* orthorhombic VOF3 [Aem2, no. 39]: rev-vdW-DF2 (remark: doubtful) lattice parameter a 5.591 angstrom, unit cell dimension c 5.553 angstrom
* orthorhombic CaFeRhP2 [F222, no. 22], atomic ordering with I-4m2 symmetry: r2SCAN lattice parameter a 5.520 angstrom, lattice constant b 5.521 angstrom, unit cell dimension c 9.813 angstrom, theoretical density 5.792 g/cc, average nearest-neighbor distance 2.439 angstrom
* monoclinic Rb3KCu2Sb2 [Pm, no. 6]: r2SCAN lattice parameter a 6.544 angstrom, lattice constant b 6.520 angstrom, unit cell dimension c 6.996 angstrom, theoretical density 3.907 g/cc, average nearest-neighbor distance 3.057 angstrom, conventional-cell β 108.5 °
* triclinic C7H3ClN2O2 [P-1, no. 2], uniaxial strain ∥ [010]: -1.6%: HSE06+D3 lattice parameter a 7.265 angstrom, lattice constant b 7.569 angstrom, unit cell dimension c 7.709 angstrom, theoretical density 1.608 g/cc, average nearest-neighbor distance 1.221 angstrom, minimum first-shell distance around O 1.220 angstrom; vs observed: C7H3ClN2O2 (P-1): a = 7.226, b = 7.761, c = 7.797 Å (single crystal, 294 K, single-crystal X-ray diffraction, on the paper's own axes)